Computed values

tetragonal SbAlO₂S (P4mm) was studied in HISS, where its mean electron mass equals 0.38 electron masses.
Within GGA-PBEsol, tetragonal Ga₂NbTi (P4/mmm) is found to have an elastic constant C13 of 124.3 GPa, an elastic constant C33 of 202.0 GPa, an elastic constant C44 of 113.8 GPa, a Drude plasma energy (mean over directions) of 5.097 eV, a Drude plasma energy (in the basal plane) of 5.001 eV and a Drude plasma energy (along c) of 5.285 eV.
cubic SnCoLa₃ (Pm3̄m) (-0.8% biaxial strain in the (111) plane) was studied in r²SCAN, where its density of states within about 0.2 eV of the Fermi level equals 0.667 states/eV per atom, its energy relative to the unstrained cell equals 1.361 meV/atom and its mean in-plane stress, positive in tension equals -0.922 GPa.
In experiments on unstrained MgTiO3 (R-3), the band gap is 3.7 eV (298 K). geikielite (magnesium metatitanate) (-1.5% uniaxial strain along [0001]) was studied in GGA-PBEsol, where its computed smallest direct gap equals 3.622 eV.
Within MACE-MPA-0 (machine-learned potential), tetragonal ZnNiYSi₂ (I4̄m2) is found to have a lowest optical phonon at the zone centre (negative if imaginary) of 87.17 cm⁻¹.
MnGa4 (Im-3m) (+2% biaxial strain in the (001) plane) was studied in GGA-PBEsol, where its net moment equals 0.00 μB per atom.
tetragonal HfCaN₂ (I4̄2d) was studied in HSE06+BSE, where its binding energy of the lowest direct exciton equals 0.413 eV, its energy of the lowest bright exciton equals 3.251 eV and its refractive index at 589 nm with excitons equals 2.518.
tetragonal In₂LiNaO₄ (I4̄) was studied in r2SCAN+D3(BJ), where its volume equals 14.1 Å³ per atom.
Within HSEsol, cubic WGe (P2₁3) is found to have a volume of 15.0 Å³ per atom.
Within r2SCAN+D3(BJ)-ATM, tetragonal GaAlSe₅ (I4̄) (at 0.5 GPa) is found to have a volume of 24.0 Å³ per atom.
Within PET-MAD-S 1.6 (machine-learned potential), ZnMoN2 (P63mc) (remark: without LO-TO splitting) is found to have a top optical phonon of 842 cm⁻¹.
tetragonal PtTi₂Si₂ (P4/mbm) was studied in r²SCAN, where its volume equals 14.7 Å³ per atom.
ScHfTaO6 (P42nm) (+1.5% uniaxial strain along [100]) was studied in GGA-PBEsol, where its volume equals 12.0 Å³ per atom.
Within vdW-DF2, orthorhombic calcium trisulfide (Aea2) (-1.5% biaxial strain in the (001) plane) is found to have an energy relative to the unstrained cell of 2.079 meV/atom and a mean in-plane stress, positive in tension of -0.938 GPa.
Within Tersoff (force field), monoclinic ordered Ge₀.₂₅Si₀.₇₅ (P2/m) (-0.5% biaxial strain in the (010) plane) is found to have a lowest optical phonon at the zone centre (negative if imaginary) of 133.0 cm⁻¹.
Within GGA-PBEsol, tetragonal lithium thioantimonate (I4̄2m) is found to have a highest zone-centre vibration of the computed cell of 392.0 cm⁻¹.
B2 IrAl (Pm-3m) (-0.75% uniaxial strain along [001]) was studied in revTPSS, where its density of states within about 0.2 eV of the Fermi level equals 0.263 states/eV per atom, its mean Fermi velocity equals 3.662 10⁵ m/s, its energy relative to the unstrained cell equals 0.854 meV/atom and its uniaxial stress, positive in tension equals -2.395 GPa.
Within GGA-PBEsol, rhombohedral Pb₅SnPt₆ (R32) is found to have a volume of 21.6 Å³ per atom.
Within r²SCAN, hexagonal Al₄Sc₃Ge₂ (P6̄2m) (on the lattice of Y3Al4Ge2) is found to have a resistivity at 300 K of 115.9 μΩ cm.
Experimentally, Be2RbBO3F2 (R32) has an optical gap of 8.18 eV (UV absorption edge). rhombohedral Be₂RbBO₃F₂ (R32) was studied in r2SCAN+D3(BJ), where its computed smallest direct gap equals 6.907 eV.
tetragonal La₂SbSe (P4/mmm) was studied in DFT-LDA, where its elastic constant C13 equals 16.14 GPa, its elastic constant C33 equals 184.9 GPa, its elastic constant C44 equals 21.67 GPa, its Poisson's ratio (Hill average) equals 0.272, its longitudinal speed of sound in a polycrystal equals 4.295 km/s and its transverse speed of sound in a polycrystal equals 2.405 km/s.
In the lab, Li3BN2 (P42/mnm) at ambient pressure shows a volume of 9.45 Å³/atom (diffraction). α-lithium nitridoborate (at 15 GPa) was studied in PET-OMat-S (machine-learned potential), where its volume equals 8.0 Å³ per atom.
Within SCAN, In2AlP2As (P3m1) (remark: doubtful: it includes the strain energy of another functional's geometry) is found to have an energy of formation of -0.44 eV per atom.
Within PET-OMat-S (machine-learned potential), rhombohedral BiLi₂RbBr₆ (R3̄) is found to have a shear modulus (Hill average) of 5.38 GPa, a Young's modulus (Hill average) of 13.88 GPa, an elastic constant C11 of 24.17 GPa, an elastic constant C12 of 8.36 GPa, an elastic constant C13 of 5.39 GPa and an elastic constant C33 of 15.53 GPa.